DFT results

When K4HfTe3Cl2 [P21/m] is calculated with r2SCAN+rVV10, the volume is 33 Å³/atom.

When NaLuO2 [R-3m] is calculated with r2SCAN+rVV10, the volume is 13 Å³/atom.

We ran GGA-PBEsol on Dy2Hg2Sn [P4/mbm] and found that its volume is 25 Å³/atom.

When CsB3H8 (Ama2) is measured, the volume is 11.91 Å³/atom (diffraction). We ran r²SCAN on CsB3H8 [Fmm2] and found that its volume is 12 Å³/atom.

We ran r2SCAN+rVV10 on NiO2 [Pnnm] and found that its volume is 8 Å³/atom.

When Y2Ru3Ge5 [Ibam] is calculated with r²SCAN, the volume is 18 Å³/atom.

We ran r2SCAN+rVV10 on 1H-CaAlSi [P-6m2] and found that its volume is 22 Å³/atom.

When RaPb2F6 [I4/mmm] is calculated with r2SCAN+rVV10, the volume is 18 Å³/atom.